Computed values

Task: estimate the TASK result for filled beta-cristobalite-type CsTaN2 (space group Fd-3m).
Answer: mean electron mass 0.38 electron masses

Q: What does HSE12 give for tetragonal MgLi$_2$SiTe$_4$ (space group I$\bar{4}$) (at the lattice parameters of Li$_2$MgGeTe$_4$)?
A: The calculated smallest direct gap is 2.952 eV.

Task: estimate the rev-vdW-DF2 result for TaNbWMo (space group P4222) (remark: doubtful: it includes the strain energy of another functional's geometry).
Answer: energy relative to the F-43m order -1.457 meV/atom

Task: estimate the DFT (r2SCAN) result for monoclinic palladium nickel germanide PdNiGe$_2$ (space group P2$_1$/m) (P = 6 GPa).
Answer: lattice constant a 5.487 Å, lattice constant b 3.469 Å, lattice constant c 5.966 Å, density 9.077 g/cm³ and mean distance to the nearest neighbour 2.370 Å

Q: What does DFT (r2SCAN) give for monoclinic ordered Zr$_2$FePtSb$_{0.5}$As$_{1.5}$ (space group C2) ((100) in-plane biaxial strain of -3%)?
A: The hole mass (harmonic mean over directions) is 1.432 m_e, the energy relative to the unstrained cell is 28.93 meV/atom and the mean in-plane stress, positive in tension is -8.532 GPa.

Task: estimate the DFT (PBEsol) result for MoZn (space group I4/mmm).
Answer: calculated band gap 0.0 eV

Task: estimate the TASK result for trigonal CdGeIn$_2$O$_5$ (space group P3m1).
Answer: mean electron mass 0.28 electron masses

Q: What does M06-SX give for orthorhombic In$_4$Te$_3$ (tetraindium tritelluride) (space group Pnnm)?
A: The calculated smallest direct gap is 0.695 eV.
In experiments on In4Te3 (Pnnm), the band gap is 0.48 eV.

Task: estimate the PET-OMat-S (machine-learned potential) result for cubic intermetallic ScPtCuTl (space group F$\bar{4}$3m) (remark: without LO-TO splitting).
Answer: top optical phonon 186 cm⁻¹

Task: estimate the DFT (r2SCAN) result for orthorhombic intermetallic Nb$_2$Ni (space group Cmmm) (Amm2 configuration).
Answer: volume 15 Å³ per atom

Q: What does DFT (PBEsol) give for rhombohedral ordered Sr$_{0.25}$Ca$_{0.75}$HfSb$_2$ (space group R$\bar{3}$m) (P = 4 GPa)?
A: The volume is 26 Å³ per atom.

Q: What does hybrid DFT (HSE06) give for NbCu2Al (space group P63/mmc)?
A: The density of states within about 0.2 eV of the Fermi level is 0.196 states/eV per atom.

Task: estimate the DFT (PBEsol) result for rhombohedral potassium lithium thallium arsenide KLiTlAs (space group R3m).
Answer: energy of formation -0.4 eV per atom

Task: estimate the PET-OMat-S (machine-learned potential) result for monoclinic Ga$_4$NP$_2$As (space group Cm).
Answer: volume 19 Å³ per atom

Task: estimate the DFT (PBEsol) result for monoclinic PuRb$_2$O$_2$Cl$_4$ (space group C2/m) ((001) in-plane biaxial strain of +2.4%).
Answer: lattice constant a 11.68 Å, lattice constant b 7.615 Å, lattice constant c 5.480 Å, density 4.030 g/cm³, mean distance to the nearest neighbour 2.507 Å and shortest distance from Pu to its first shell of neighbours 1.747 Å
Experiment gives PuRb2O2Cl4 (C2/m) a = 11.383, b = 7.534, c = 5.503 Å (100 K, X-ray diffraction, on the paper's own axes).

Task: estimate the hybrid DFT (HSE06) result for monoclinic Pb$_3$SSe$_2$ (space group C2/m) (Immm configuration).
Answer: density 7.903 g/cm³ and mean distance to the nearest neighbour 3.025 Å